NaAgO (F-43m), +2% biaxial strain in the (001) plane by PET-MAD-S 1.6 (machine-learned potential) => lowest optical phonon at the zone centre (negative if imaginary) 101.7 cm⁻¹
As₂CdSrZn (P3m1, trigonal), (0001) biaxial strain, ε = +3% by DFT (PBE) => energy relative to the unstrained cell 12.20 meV/atom, mean in-plane stress, positive in tension 2.453 GPa
BaSr2Sn3O9 (P4/mmm), +2.4% uniaxial strain along [110] by rigid-ion Morse (force field) => energy relative to the unstrained cell 5.464 meV/atom, uniaxial stress, positive in tension 5.299 GPa
BiSbSeTe2 (R3m), +1.5% biaxial strain in the (0001) plane by PBE+D3(BJ) => strain normal to the (0001) plane -1.640 %
C₂N₂S₂Sr (C2/c, monoclinic), (001) biaxial strain, ε = -3% by GLLB-SC (remark: doubtful) => mean electron effective mass 1.33 electron masses
LuS (P6₃mc, hexagonal) by PBE+D3 => volume 25.6 Å³ per atom [measured: LuS (Fm-3m): volume = 19.21 Å³/atom (diffraction)]
AlN₂Y (P6̄m2, hexagonal) by r2SCAN meta-GGA (remark: without LO-TO splitting) => highest zone-center phonon frequency 654 cm⁻¹
Be2Ge (Fm-3m), +0.75% biaxial strain in the (110) plane by DFT (PBEsol) (remark: without LO-TO splitting) => highest zone-center phonon frequency 386 cm⁻¹
BaPb₄Sr₃ (Cm, monoclinic), (001) biaxial strain, ε = +1% by DFT (PBE) => lattice constant a 10.47 Å, lattice constant b 9.573 Å, lattice constant c 6.787 Å, density 6.497 g/cm³, mean distance to the nearest neighbour 3.360 Å, shortest distance from Pb to its first shell of neighbours 3.157 Å
CdZnSe2 (P-4m2), +3% biaxial strain in the (001) plane, other dimensions held by r²SCAN+rVV10 => calculated band gap 1.10 eV [measured: unstrained CdZnSe2 (alloy, F-43m): band gap = 2.1 eV (experimental value quoted from Adachi's 2009 compilation)]
Al₂As₃Cr₆GaMg (P6̄m2, hexagonal), (0001) biaxial strain, ε = -0.5% by TPSS => calculated band gap 0.00 eV
HfSi₆Ta₂ (C222, orthorhombic), (010) biaxial strain, ε = +0.8% by DFT (PBE) => longest distance from Si to its first shell of neighbours 3.397 Å, strain normal to the (010) plane -0.280 %